crystal, symmetry, system, functional, remark, theoretical smallest valence-to-conduction band gap at the same k-point [eV], expt.
rhombohedral AgCa₂LiBr₆, #146, +4.5% uniaxial deformation along [1-100], sX-LDA, -, 4.320, -
tetragonal Sc₂CaSe₄, #97, -, r²SCAN, -, 1.575, -
monoclinic NaYO₂, #12, -, r²SCAN+D3(BJ)-ATM, -, 5.254, -
trigonal InScYN₃, #156, under biaxial strain of -0.75% in the (10-10) plane, DD-RSH-CAM, -, 3.211, -
ScGaAl2N4, R3m, "+2.25% biaxial strain in the (0001) plane, other dimensions held", GGA-PBEsol, -, 2.462, -
tetragonal Nb₂ScLaO₈, #82, -, r²SCAN+D3(BJ)-ATM, -, 4.029, -
TiO₂(B), -, +1% uniaxial deformation along [010], GGA-PBEsol, -, 2.967, "unstrained TiO2 (anatase, I41/amd): smallest direct gap 3.5 eV"
tetragonal AlGa₂As₃, #119, under biaxial strain of -1% in the (001) plane, HSE, "doubtful: the k-mesh, or the interpolation on it, may be too coarse", 1.891, -
MgInGaO4, R3m, "-3% biaxial strain in the (0001) plane, other dimensions held", HSE, -, 4.269, -
Cd3Hg2S4Te, Imm2, -, HSE, -, 0.711, -
cubic TaKO₃, -, "+5.4% shear, axes [001] and [110]", LDA, -, 2.478, "unstrained TaKO3 (Pm-3m): smallest direct gap 4.35 eV (single crystal, spectroscopic ellipsometry)"
orthorhombic ordered In₀.₈Ga₀.₂As, #44, -1% uniaxial deformation along [100], HSE, -, 0.479, "In0.8Ga0.2As (alloy, F-43m): band gap 0.51 eV (film, 300 K, direct, epitaxial single crystal on (100) GaAs, n = 1e17 to 1e18 cm-3, electroreflectance)"